How well do first-principles methods describe LuAgSn (P-62m)?

### Lattice constant a
| source | value | notes |
|---|---|---|
| r2SCAN | 7.267 Å | calculated |
| measured | 7.238 Å | polycrystal, X-ray diffraction |

### Lattice constant c
| source | value | notes |
|---|---|---|
| r2SCAN | 4.43 Å | calculated |
| measured | 4.425 Å | polycrystal, X-ray diffraction |